Calculated properties

With PBEsol, we obtain for As₂CdPb (P4̄m2) (remark: doubtful) a N(E) within ~0.2 eV of E_F of 0.144 states/eV per atom.

With r2SCAN, we obtain for Ga₄Na₉ (Cmcm) (biaxial ε_∥ = +1%, (001) plane) an a of 5.393 Å, a lattice parameter b of 9.345 Å, a length of lattice vector c of 27.16 Å, a density ρ of 2.357 g/cc, a mean NN distance of 2.893 Å and a smallest first-neighbour distance of gallium of 2.388 Å.

Calculations on Cr₂N₂VW (P4mm) with PET-OMat-S (machine-learned potential) yield an elastic modulus C44 of 118.9 GPa, a polycrystalline Poisson's ratio ν (Hill average) of 0.277, a polycrystalline longitudinal elastic wave velocity v_l of 7.130 km s⁻¹, a polycrystalline transverse sound velocity of 3.962 km s⁻¹ and a θ_D from the mean sound velocity of 604.6 K.

Calculations on ordered MoS₀.₅Se₁.₅ (P3m1) with GFN1-xTB (tight binding) (remark: doubtful: it relaxed to a cell whose proportions differ from the given one's by over 8%) yield a calculated band gap of 0.80 eV.

With PET-OMat-S (machine-learned potential), we obtain for Co₆TaW (P6̄m2) a ΔH_f of -0.17 eV per atom.

Calculations on HfLi₂MoO₆ (R3) (biaxial ε_∥ = +0.8%, (0001) plane) with PBEsol yield an E(ε) − E(0) of 1.170 meV per atom and an average in-plane normal stress (+ tensile, − compressive) of 2.350 GPa.

Calculations on a 2D sheet of SSeW (isotropic in-plane strain of +2%) with PBE (remark: without LO-TO splitting) yield a maximum zone-center phonon frequency (no LO-TO splitting) of 402 1/cm.

Calculations on MgO₆SnZn₄ (P3m1) with MACE-MPA-0 (machine-learned potential) (remark: without LO-TO splitting) yield a maximum zone-center phonon frequency (no LO-TO splitting) of 545 1/cm.

Calculations on ordered In₀.₇₅Ga₀.₂₅N (Pm) (using the In₃AlN₄ cell parameters) with r2SCAN yield a calculated band gap of 0.42 eV.

With revTPSS, we obtain for tin (Ia3̄) a N(E) within ~0.2 eV of E_F of 0.311 states/eV per atom.

With r2SCAN, we obtain for a sheet of InGa5Te6 (+1.2% biaxial strain in its plane) an E_vac − E_CBM of 3.59 eV.

Calculations on NiPt₃Si₄ (Pm) (biaxial ε_∥ = +2%, (001) plane) with PBEsol yield a N(E) within ~0.2 eV of E_F of 0.245 states/eV per atom, an E(ε) − E(0) of 9.713 meV per atom and an average in-plane normal stress (+ tensile, − compressive) of 5.379 GPa.

Calculations on CaSrSn2O6 (Pmm2) with MACE-MPA-0 (machine-learned potential) (remark: without LO-TO splitting) yield a maximum zone-center phonon frequency (no LO-TO splitting) of 721 1/cm.

Calculations on LiAuSb (P4/nmm) with BLYP yield a N(E) within ~0.2 eV of E_F of 0.599 states/eV per atom.

With PBEsol, we obtain for titanium monoselenide (P6₃/mmc) a N(E) within ~0.2 eV of E_F of 0.568 states/eV per atom.

With PBE+U, we obtain for BaMnSb₂ (I4/mmm) a net magnetization of 0.00 μ_B/atom.

Calculations on rock-salt ThC (Fm-3m) with MACE-MPA-0 (machine-learned potential) yield a Hill-averaged shear modulus G_H of 64.72 GPa, an E_Hill of 167.9 GPa, an elastic modulus C11 of 224.7 GPa, an elastic modulus C12 of 94.29 GPa, an elastic modulus C44 of 64.40 GPa and a polycrystalline Poisson's ratio ν (Hill average) of 0.297.

Calculations on Ga4PAs3 (P3m1) (at 4.5 GPa) with PBE yield a V/N of 21.6 Å3/atom.

Calculations on AlAs₃Ga₃P (Amm2) (-0.8% [010] uniaxial strain) with HSE06@PBE yield a calculated band gap of 1.44 eV.

With PET-OMat-S (machine-learned potential), we obtain for NiRu₂Si₆ (I4/mmm) a V/N of 14.6 Å3/atom.

As measured, unstrained Al (Fm-3m) has a volume of 16.41 Å³/atom (diffraction). With PBEsol, we obtain for dhcp aluminum (P6₃/mmc) (biaxial ε_∥ = +1%, (0001) plane) a V/N of 16.5 Å3/atom.

With PBEsol, we obtain for tetragonal PbTiO3 (P4mm) (+3% uniaxial strain along [110]) (remark: doubtful) a lowest q = 0 optical phonon frequency ν_opt (minus sign if imaginary) of 48.60 1/cm.

With LDA, we obtain for As₂BiCu₃P (P6̄m2) a V/N of 23.3 Å3/atom.

Calculations on BaO₆SnSrTi (Pmmm) (under an applied pressure of 2.5 GPa) with PET-MAD-S 1.6 (machine-learned potential) yield a V/N of 12.9 Å3/atom.